Computed values

ordered In0.5Ga0.5S0.5Se0.5 [No. 156], atomically thin sheet, 4 layers / HSE06@PBE (remark: doubtful) / E_vac − E_VBM: 5.4 eV
ordered NiGe0.5Si0.5(010) [No. 11], 6.8 Å film / PBEsol (remark: doubtful: it includes the strain energy of another functional's geometry) / surface energy: 2.0 J m⁻²
tetragonal tungsten disilicide(001), 3.9 Å film / rev-vdW-DF2 / work function φ: 4.7 eV [experiment: WSi2 (I4/mmm): work function 4.7 eV (approximate mid-value of reported values)]
SrAgSF [No. 129] / PBEsol / a-axis length: 4.040 Å / unit cell dimension c: 8.913 Å [experiment: a = 4.059 Å]
zinc-blende cadmium oxide(110), 14.6 Å film / r2SCAN+D4 / electron affinity χ: 5.3 eV
LiMoC2 [No. 166] / LDA / N(E) within ~0.2 eV of E_F: 0.362 states/eV per atom / avg. Fermi velocity v_F: 4.363 10⁵ m/s
InSbSeTe2 [R3m] / PBE+D3(BJ) / frequency of the lowest Γ-point optical mode (negative values denote imaginary frequencies): 46.18 1/cm
ReSSe [No. 164], atomically thin sheet, 2 layers / PBE+D3(BJ) / work function φ: 4.2 eV
Si2C3, (001)-oriented slab, about 8 Å thick, with Sn for the outermost Si / revPBE / N(E) within ~0.2 eV of E_F: 0.201 states/eV per atom
CoCu(11-20) [No. 187], 6.1 Å film / WC / work function φ: 4.4 eV
TiPBr [No. 59] / optB88-vdW / N(E) within ~0.2 eV of E_F: 0.202 states/eV per atom
MnFe3(010) [No. 65], 7.9 Å film / PBEsol (remark: doubtful) / magnetization M: 1.6 μ_B/atom
Ga2NAs(11-20) [No. 156], 7.1 Å film / PBE / E_vac − E_VBM: 4.9 eV
SrLaSn8 [No. 38] / r2SCAN (remark: doubtful: it includes the strain energy of another functional's geometry) / excess enthalpy over a mechanical mixture of Cmcm SrSn4 and Cmcm LaSn4: -1.225 meV/atom
tetragonal hafnium oxide, Si incorporated on the Hf sublattice (SiHf), under +3% of biaxial strain in the (001) plane, 6.25% Si / PBE / calculated largest energy gap near the Fermi level: 4.314 eV / calculated energy separation between the highest filled and lowest empty states: 4.314 eV [experiment: undoped HfO2 (phase not stated): band gap 5.8 eV]
Ti2HfCN2(010) [No. 44], 4.3 Å film / optB88-vdW (remark: doubtful: it includes the strain energy of another functional's geometry) / surface energy: 1.9 J m⁻²
rutile zinc fluoride, neutral interstitial F (F(i)), 24-atom cell, Zn-rich / PBEsol / defect formation enthalpy ΔH_f: 4.7 eV
Ge2PBr [No. 31], atomically thin sheet, 1 layer / rev-vdW-DF2 / calculated energy band gap: 1.2 eV
TiMoS4 [No. 187], Se incorporated on the S sublattice (SeS) (next to 3 Mo), 1 in 16 / TPSS / N(E) within ~0.4 eV of E_F: 0.229 states/eV per atom
Pt2Al3(10-10) [No. 164], 11.0 Å film / PBE / work function φ: 4.7 eV
Au5Sb [No. 155], neutral vacancy on the Au sublattice (VAu) (next to 10 Au and 2 Sb), 24-atom cell, Au-rich / PBEsol / defect formation enthalpy ΔH_f: 0.4 eV
La-123 (La-123), N incorporated on the O sublattice (NO) (site 4 of 4), 1 in 14 / MACE-MPA-0 (machine-learned potential) / substitution energy E_sub: 4.1 eV
Mg3MnZn2O6 [P3m1], neutral O vacancy (site 4 of 6), 36-atom cell, from the pure elements / PBEsol (remark: not the ground state) / defect formation enthalpy ΔH_f: 3.8 eV
CrSi (chromium monosilicide) [No. 194] / SevenNet-0 (machine-learned potential) / mean atomic volume: 18 Å^3/atom [experiment: CrSi (P213): volume 12.33 Å³/atom (diffraction)]